Calculated properties

[r2SCAN+rVV10] Na2NbO2N (Cmc21): energy of formation = -1.96 eV/atom
[HSE06 hybrid DFT] Ca1 S1 Se4 Zn4 (Imm2): calculated least direct gap = 2.35 eV, density = 4.51 g/cm³, energy above competing phases = 108 meV/atom
[HSE06 hybrid DFT] KBiNb2O7 (P1): calculated band gap = 4.01 eV
[r2SCAN+rVV10] Ba1 Bi1 Cl1 (I4/mmm): net moment = 0.00 μB/atom
[r2SCAN meta-GGA] Na1 Pb2 Sb1 Te4 (Cm): electronic permittivity = 19.31
[a calculation of effective masses (r2SCAN on HSE06's structure, without spin-orbit coupling)] BaSrS2 (R-3m): mean hole mass = 0.98 mₑ, density-of-states mass of the electrons = 1.07 mₑ, electron mass in the lightest direction = 0.44 mₑ, electron mass in the heaviest direction = 0.45 mₑ, electrons' distance to the next band at their edge = 3.29 eV, density-of-states mass of the holes = 1.69 mₑ
[optB86b-vdW] Ag1 Au1 Cl4 (C2/c): net moment = 0.00 μB/atom
[HSE06 hybrid DFT] rock-salt MgO: energy of formation = -2.80 eV/atom; vs experimental value: formation enthalpy -601.7 kJ/mol (298 K, Kubaschewski thermochemical tables)
[r2SCAN meta-GGA] Mg1 P4 Sr1 Zn4 (P2/m): calculated least direct gap = 0.88 eV
[r2SCAN+rVV10] TaO2(OCN) (P21) (remark: without LO-TO splitting): top optical phonon = 2352 cm-1
[a learned potential, quasi-harmonic to first order, on a structure that the potential relaxed and DFT didn't] As1 Ir1 Rh1 (F-43m): mean linear thermal expansion at 300 K by a learned potential = 7.4 10⁻⁶/K, mean linear thermal expansion from 300 to 1000 K by a learned potential = 7.7 10⁻⁶/K, mean Grüneisen parameter at 300 K by a learned potential = 2.07, thermal pressure coefficient at 300 K by a learned potential = 5.22 MPa/K, thermal expansion along a at 300 K by a learned potential = 7.4 10⁻⁶/K, thermal expansion along b at 300 K by a learned potential = 7.4 10⁻⁶/K
[r2SCAN meta-GGA] F8 Hg3 Mo1 O2 Ti1 (P-1): density = 5.95 g/cm³, energy above competing phases = 2 meV/atom, cohesive energy = 4.04 eV/atom
[HSE06 hybrid DFT] H3 Rb2 S3 Tl1 (Cm): energy of formation = -0.65 eV/atom
[DFT (PBEsol)] Er5 O24 Sc11 (P-1): electronic permittivity = 4.47, lowest optical vibration at Γ = 86 cm⁻¹, highest vibration at Γ, with the longitudinal shift = 682 cm⁻¹, mean frequency of the polar vibrations = 303 cm⁻¹
[r2SCAN meta-GGA] Mo3 Na2 O12 Ti1 (R3): volume = 12.4 Å³/atom
[r2SCAN+rVV10] 3R-TaS2 (R3m): density = 6.90 g/cm³, energy above competing phases = 7 meV/atom, states at Fermi level = 0.59 per eV per atom; vs experimental value: TaS2 (phase not stated): density 6.86 g/cm³
[r2SCAN+rVV10] Cr1 Cs2 F6 (I4/mmm): density = 4.17 g/cm³, energy above competing phases = -43 meV/atom, cohesive energy = 4.26 eV/atom
[HSE06 hybrid DFT] Cu2 Ga2 S1 Te3 (Cm): calculated band gap = 1.20 eV
[r2SCAN+rVV10] Br1 In1 Sb2 Se4 (P3m1): density = 5.64 g/cm³, energy above competing phases = 29 meV/atom, cohesive energy = 3.04 eV/atom
[r2SCAN+rVV10] Y2(O2)3 (R-3c): density = 5.00 g/cm³, cohesive energy = 5.55 eV/atom
[r2SCAN meta-GGA] As2 Co1 Cs1 Ru1 (I-4m2): energy of formation = -0.46 eV/atom
[r2SCAN+rVV10] Al1 Cl1 S1 (Pnma): calculated band gap = 4.41 eV
[r2SCAN meta-GGA] H1 Sc1 Zn1 (P4/mmm): density = 4.91 g/cm³, energy above competing phases = 255 meV/atom, cohesive energy = 2.93 eV/atom, states at Fermi level = 0.24 per eV per atom
[r2SCAN meta-GGA] Th2Pd (I4/mcm): net moment = 0.00 μB/atom
[r2SCAN meta-GGA] Cd2 Cu1 Mg3 Sr3 (P-62m): calculated band gap = 0.00 eV
[DFT (PBEsol)] K1 Pt2 (Pmma): volume = 22.9 Å³/atom
[r2SCAN+rVV10] LaRuOsGe2 (I-4m2): net moment = 0.00 μB/atom
[r2SCAN meta-GGA] Ba1 Li1 Sn3 (Pnma): energy of formation = -0.52 eV/atom
[r2SCAN+rVV10] Sr3Hg6Cd5Te2 (R-3m): density = 8.70 g/cm³, energy above competing phases = 33 meV/atom, cohesive energy = 1.98 eV/atom, states at Fermi level = 0.28 per eV per atom
[r2SCAN+rVV10] Cl6 K2 Ni1 (Fm-3m): volume = 23.5 Å³/atom
[r2SCAN meta-GGA] Te1 Ti3 (Pm-3m): density = 6.38 g/cm³, cohesive energy = 4.41 eV/atom, states at Fermi level = 0.962 per eV per atom
[r2SCAN meta-GGA] Al2 Ca1 Si2 (P-3m1): energy of formation = -0.36 eV/atom